{"formula": "intermetallic ZrCuInBi", "sg": "P4/nmm, no. 129", "case": "(001)-plane biaxial strain: -1%", "xc": "MACE-MPA-0 (machine-learned potential)", "volume [Å³ per atom]": 21.4}
{"formula": "hexagonal zinc monoselenide", "case": "(0001)-plane biaxial strain: +2%", "observed": "unstrained ZnSe (zinc blende, F-43m): highest zone-centre phonon 205 cm⁻¹ (powder, 300 K, Raman scattering)", "xc": "DFT-PBE", "remark": "without LO-TO splitting", "top optical phonon [cm⁻¹]": 201}
{"formula": "strontium dihydride", "sg": "Pnma, no. 62", "case": "using the BaH2 cell parameters", "xc": "PBEsol+D3(BJ)", "calculated band gap [eV]": 3.04}
{"formula": "strontium hafnium manganese oxide Sr3HfMn2O9", "sg": "P4/mmm, no. 123", "xc": "LAK", "remark": "not the ground state", "density of states within about 0.4 eV of the Fermi level [states/eV per atom]": 0.211, "spin polarisation near the Fermi level [%]": 1.34, "largest spin moment on one atom [μB]": 2.883}
{"formula": "TiHf2S6", "sg": "P-3m1", "xc": "PBE+D3(BJ)", "density [g/cm³]": 5.401, "mean distance to the nearest neighbour [Å]": 2.497, "lattice constant a [Å]": 3.530, "lattice constant c [Å]": 17.02, "mean distance from the Hf site to its 6 nearest neighbours [Å]": 2.522}
{"formula": "InZnBiS4", "sg": "I-4", "case": "at 0.5 GPa", "xc": "DFT (LDA)", "volume [Å³ per atom]": 24.0}
{"formula": "intermetallic CoFe2Pt", "sg": "P4/mmm, no. 123", "case": "using the RuFe2Pt cell parameters", "xc": "DFT-PBEsol", "mean distance to the nearest neighbour [Å]": 2.595, "mean distance from the Co site to its 12 nearest neighbours [Å]": 2.632}
{"formula": "RuIr3Ni2Si3", "sg": "P3m1", "case": "-2% uniaxial strain along [0001]", "xc": "DFT (LDA)", "density of states within about 0.2 eV of the Fermi level [states/eV per atom]": 0.692}
{"formula": "ordered Mg0.5Zn0.5O", "sg": "P3m1, no. 156", "xc": "MACE-MPA-0+D3(BJ) (machine-learned potential)", "energy relative to the P-3m1 order [meV/atom]": -0.348}
{"formula": "ordered Ta1.5Nb0.5O5", "sg": "Pm, no. 6", "case": "+2% biaxial strain in (001), no Poisson relaxation", "xc": "PBE+rVV10L", "calculated band gap [eV]": 2.16}
{"formula": "TiNbC", "sg": "P3m1", "xc": "SevenNet-0 (machine-learned potential)", "remark": "without LO-TO splitting", "top optical phonon [cm⁻¹]": 558}
{"formula": "cuprite red copper oxide", "observed": "hole mass 0.7 m_e (cuprite, single crystal, 1.2 K, magneto-absorption up to 32 T with exciton level fit), shear modulus 10.3 GPa (single crystal, ultrasonic), Young's modulus 30.12 GPa (cuprite), C11 121 GPa (cuprite, simple cubic, quoted earlier experiment), C12 105 GPa", "xc": "DFT (LDA)", "hole mass (harmonic mean over directions) [m_e]": 0.309, "shear modulus (Hill average) [GPa]": 3.00, "Young's modulus (Hill average) [GPa]": 8.94, "elastic constant C11 [GPa]": 158.5, "elastic constant C12 [GPa]": 143.5}
{"formula": "FePt3Ni2", "sg": "Pmmm", "xc": "WC", "remark": "doubtful: the average over energy may be far from the value at the Fermi level itself, and can even change the other way", "density of states within about 0.4 eV of the Fermi level [states/eV per atom]": 1.222, "spin polarisation near the Fermi level [%]": -42.91}
{"formula": "cesium copper lanthanum chloride Cs2CuLaCl6", "sg": "Fm-3m, no. 225", "case": "at p = 2 GPa", "xc": "DFT-PBE", "calculated band gap [eV]": 2.55}
{"formula": "8H-ZnS", "sg": "P63mc", "case": "+1.2% biaxial strain in the (0001) plane", "observed": "unstrained ZnS (hexagonal (C6v)): electron mass 0.28 m_e (single crystal)", "xc": "DFT-r2SCAN", "mean electron mass [electron masses]": 0.19}
{"formula": "AgLiCu2Te2", "sg": "P-3m1", "xc": "PET-OMAD-S (machine-learned potential)", "shear modulus (Hill average) [GPa]": 13.73, "Young's modulus (Hill average) [GPa]": 38.22, "elastic constant C11 [GPa]": 99.76, "elastic constant C12 [GPa]": 42.00, "elastic constant C13 [GPa]": 42.76, "elastic constant C33 [GPa]": 79.87}